Simulation summary

compound & space group & case & theory & remark & result & experimental value \\
\hline
Na3Sr3P2Sb & No. 189 & - & r2SCAN & - & electron effective mass 0.25 m_0 & - \\
Fr2PIBr4 & No. 107 & - & HSE06 & - & calculated band-gap energy 3.14 eV & - \\
Pb2ZnSnTe4 & No. 166 & - & MACE-MPA-0 (machine-learned potential) & - & formation enthalpy -0.32 eV/atom & - \\
ordered SrZr0.5Ti0.5O3 & No. 12 & under biaxial strain of -1.6% in the (001) plane & MACE-MPA-0+D3(BJ) (machine-learned potential) & - & volume 12.8 Å^3/atom & - \\
rubidium hydrosulfide (RbHS) & No. 11 & - & AFQMC & - & cohesive energy of the solid 2.991 eV/atom & - \\
PdNiIn3 & P3m1 & - & PBEsol & - & formation enthalpy -0.34 eV/atom & - \\
ordered Cd0.2Hg0.8S0.4Se0.6 & No. 44 & - & r²SCAN+SOC & doubtful: it includes the strain energy of another functional's geometry & formation enthalpy -0.36 eV/atom & - \\
KRhTe2 & No. 164 & - & rev-vdW-DF2 & - & m_h* (harmonic average over directions) 0.634 m_0; G_VRH 24.70 GPa; aggregate Young's modulus Y (VRH) 62.12 GPa; elastic stiffness c11 88.84 GPa; elastic stiffness c12 30.01 GPa & - \\
ordered ZrS1.25Se0.75 & No. 8 & - & HISS+SOC & - & calculated E_g (direct) 1.328 eV & - \\
Mo7Ag & P4/mmm & - & PBEsol & - & formation enthalpy 0.24 eV/atom & - \\
Ga2TaAsO8 & No. 65 & - & r²SCAN+D3(BJ) & without LO-TO splitting & maximum zone-center phonon frequency (no LO-TO splitting) 885 cm-1 & - \\
Sr4TeSe3 & R-3m & - & GW (G0W0@r²SCAN) & - & calculated band-gap energy 3.17 eV & - \\
Al2InP3 & No. 182 & - & SCAN & doubtful: it includes the strain energy of another functional's geometry & formation enthalpy -0.21 eV/atom & - \\
Pt2Cu & No. 15 & - & r²SCAN+SOC & - & calculated band-gap energy 0.00 eV & - \\
PtIr2 & No. 164 & - & HISS+SOC & - & electronic density of states near the Fermi level (within about 0.2 eV) 0.744 states/eV per atom; mean Fermi velocity ⟨v_F⟩ 6.204 10⁵ m/s & - \\
Ca2Na2SeTeF2 & No. 99 & - & vdW-DF3-opt2 & - & electron effective mass 0.31 m_0 & - \\
rocksalt strontium oxide & - & -1.6% uniaxial strain parallel to [111] & r2SCAN & - & strain energy 1.880 meV per atom; uniaxial normal stress (compression negative) -2.158 GPa & - \\
cesium iodide (CsI) & No. 194 & - & AFQMC & - & cohesive energy of the solid 2.825 eV/atom & CsI (Pm-3m): cohesive energy = 2.68 eV per atom \\
CdGaAlSSe3 & No. 1 & under biaxial strain of +2% in the (001) plane & SevenNet-0 (machine-learned potential) & - & strain energy 2.338 meV per atom; direction-averaged in-plane stress σ_ip (positive for tension) 0.713 GPa & - \\
Rb2YScSe4 & No. 10 & -1.2% uniaxial strain parallel to [001] & PBEsol & - & volume 28.0 Å^3/atom & - \\
Sn3SiO8 & Immm & - & AM05 & - & electron effective mass 0.23 m_0 & - \\
chalcopyrite CdGeAs2 & I-42d & - & B1WC & doubtful: the run may have ended in a false, metastable or unconverged electronic or spin state & calculated band-gap energy 0.21 eV & band gap = 0.53 eV \\
Ag2SnSeTe2 & No. 36 & - & HSE06 & - & electron effective mass 0.08 m_0 & - \\
Ca2CdI2Br4 & C2/m & - & LDA & - & m_h* (harmonic average over directions) 0.845 m_0; G_VRH 9.21 GPa; aggregate Young's modulus Y (VRH) 23.62 GPa; highest Gamma-point phonon wavenumber of the calculated cell 242.3 cm-1; Poisson's ratio (Voigt–Reuss–Hill average) 0.282 & - \\